DFT results

Formula & Space group & System & Theory & Remark & Volume per atom [Å³/atom] & experiment \\
\hline
potassium antimonide & P6_3/mmc, #194 & -1% biaxial strain in the (0001) plane & SevenNet-l3i5 (machine-learned potential) & - & 43 & unstrained K3Sb (P63/mmc): volume 42.02 Å³/atom (diffraction) \\
WMoS3Se & P3m1, #156 & -1.5% biaxial strain in the (0001) plane & GFN1-xTB (tight binding) & doubtful: it relaxed to a cell whose proportions differ from the given one's by over 8% & 17 & - \\
Bi6TeSe5 & P3m1, #156 & +2% biaxial strain in the (0001) plane & PBE+D3(BJ) & - & 30 & - \\
Ti4In2CO & P-3m1, #164 & -0.5% biaxial strain in the (0001) plane & GGA-PBEsol & - & 14 & - \\